1. orthorhombic Sc3InN4 [Pmmm]: DFT-PBE volume 12 A^3/atom
2. β-gallium monosulfide [P63/mmc]: PBE+D3 volume 22 A^3/atom [lab value: volume = 21.57 Å³/atom (diffraction)]
3. rhombohedral NiAl (nickel monoaluminide) [R-3m]: MACE-MPA-0 (machine-learned potential) volume 12 A^3/atom [lab value: NiAl (Pm-3m): volume = 11.96 Å³/atom (diffraction)]
4. monoclinic Ni4GeSi3 [Pm]: PET-OMat-S (machine-learned potential) volume 12 A^3/atom
5. orthorhombic Al3InAs2Sb2 [Fmm2]: PET-OMAD-S+D3(BJ) (machine-learned potential) volume 26 A^3/atom
6. tetragonal Y2InN3 [P4/mmm]: r²SCAN+rVV10 volume 14 A^3/atom
7. Ba2SrPbO [P4/mmm]: MACE-MPA-0 (machine-learned potential) volume 32 A^3/atom
8. tetragonal ThSbTe [P4/nmm]: DFT-r2SCAN volume 30 A^3/atom
9. AlVC2 [P63mc]: DFT-PBEsol volume 12 A^3/atom
10. cubic In4AsP3 [P-43m]: DFT-PBE volume 27 A^3/atom
11. tetragonal SrHfO3 [I4/mcm]: SevenNet-0 (machine-learned potential) volume 14 A^3/atom
12. Y2ScAlO6 [R3]: MACE-MPA-0 (machine-learned potential) volume 12 A^3/atom